CsLi₂Bi in Pmmn, No. 59 was studied in HSEsol, where its calculated smallest direct gap equals 0.90 eV, its theoretical density equals 4.57 g/cm^3 and its energy relative to the most stable decomposition products equals -19 meV/atom.
NaV₂O₄ in C2/m, No. 12 was studied in PBE, where its largest atomic magnetic moment equals 1.02 μB, its μ0M equals 0.00 T, its spin polarization ratio at the Fermi energy (absolute value) equals 0.0 % and its energy gain of the FM state over the most stable alternative spin configuration equals -7 meV per magnetic atom.
Within r²SCAN, LiYZr₂O₆ in Pmn2₁, No. 31 is found to have a theoretical density of 4.82 g/cm^3, an energy relative to the most stable decomposition products of 82 meV/atom and a cohesive energy per atom of 6.89 eV atom⁻¹.
Within r²SCAN, LiCrTi₂O₆ in R3, No. 146 is found to have a cell volume per atom of 9.9 Å³/atom.
RbNaSnS₂ in Pnma, No. 62 was studied in r2SCAN+rVV10, where its enthalpy of formation equals -1.07 eV atom⁻¹.
Within r2SCAN+rVV10, Rb₂TaBr₄F₂ in C2/m, No. 12 is found to have a cell volume per atom of 28.6 Å³/atom.
Within G0W0 with the Bethe-Salpeter equation (from r2SCAN), CaSiN2 in I-42d is found to have a lowest direct exciton energy (G0W0+BSE) of 5.82 eV and a calculated excitonic binding energy entering the optical bandgap of 0.57 eV.
D019 Fe₃Sn was studied in PBE, where its cell volume per atom equals 13.9 Å³/atom. As measured, Fe3Sn (P63/mmc) has a volume of 13.98 Å³/atom (diffraction).